First-principles data

* antifluorite Li2S (Fm-3m), +1.2% biaxial strain in the (110) plane: revPBE+D3(BJ) calculated E_g (direct) 4.716 eV
* CdI2-type MgBr2 (P-3m1), -1% biaxial strain in the (0001) plane: HSE06@PBE calculated E_g (direct) 5.698 eV [observed: unstrained MgBr2 (P-3m1): band gap = 8.2 eV]
* rhombohedral YAgSTe (R3m), keeping the AgInSTe lattice: GGA-PBEsol calculated E_g (direct) 1.299 eV
* tetragonal GaScAs2O8 (P-4): HSE calculated E_g (direct) 5.782 eV
* orthorhombic GeSiO4 (Cmmm), +2.4% uniaxial deformation along [100], cell otherwise fixed: GGA-PBEsol calculated E_g (direct) 2.817 eV
* 2H β-GaSe, (0001) biaxial strain, ε = +2.4%: HSE calculated E_g (direct) 1.127 eV [observed: unstrained GaSe (P63/mmc): smallest direct gap = 1.97 eV (powder, diffuse reflectance)]
* PbZnS2 (P-6m2), at 0.5 GPa: rev-vdW-DF2 calculated E_g (direct) 1.038 eV
* orthorhombic Al2Ga4P5As (Pmm2), pressure: 1 GPa: r²SCAN0+D4 calculated E_g (direct) 3.063 eV